DFT results

AlGaInP₃ (P3m1, trigonal), (112̄0) facet, 9.9 Å thick film
functional: HSE06
electron affinity: 4.2 eV

GePt₄Si₃ (Pmn2₁, orthorhombic)
functional: PBEsol
density of states within about 0.4 eV of the Fermi energy: 0.258 states/eV per atom

Cu₂GaInO₄ (P3̄m1, trigonal), (101̄0) facet, 5.4 Å thick film
functional: PBEsol
nearest-neighbor distance averaged over all atoms: 1.876 Å
distance between the top and bottom atomic planes of the slab: 4.824 Å
minimum distance between any two atoms: 1.824 Å

S₂SeZn₃ (P3m1, trigonal), (112̄0) facet, 3.9 Å thick film
functional: PET-OMAD-S (machine-learned potential)
surface formation energy: 0.4 J/m^2

GeSi₃ (Imm2, orthorhombic), (010) facet, hydrogen-terminated film, 6.4 Å thick
functional: HSE06@PBE
ionisation energy: 5.0 eV

CoCu₂O₃ (Pmmn, orthorhombic), (100) facet, 3.8 Å thick film
functional: LDA+U
remark: not the ground state
vacuum work function: 5.9 eV

3R-MoSSe, freestanding sheet, 1-layer slab
functional: optB88-vdW
calculated direct band gap: 1.589 eV

CdSe₂Zn (R3m, rhombohedral), (112̄0) facet, 6.1 Å thick film
functional: PET-OMAD-S+D3(BJ) (machine-learned potential)
surface formation energy: 0.6 J/m^2

MnP-type iridium monosilicide, (100) facet, 8.4 Å thick film
functional: PBE
vacuum work function: 5.0 eV
observed: IrSi (Pnma): work function 5.08 eV (photoemission in UHV)

GeSiW (I4mm, tetragonal), (110) facet, 9.2 Å thick film
functional: LDA
remark: doubtful: it includes the strain energy of another functional's geometry
surface formation energy: 2.3 J/m^2

AuCuSn2 (P3m1), In substituting for Sn (site 1 of 6), 16.7% In
functional: PBE+D3(BJ)
density of states within about 0.4 eV of the Fermi energy: 0.345 states/eV per atom

CdMgScSr (P4mm, tetragonal)
functional: SevenNet-l3i5 (machine-learned potential)
average volume per atom: 28 Å3/atom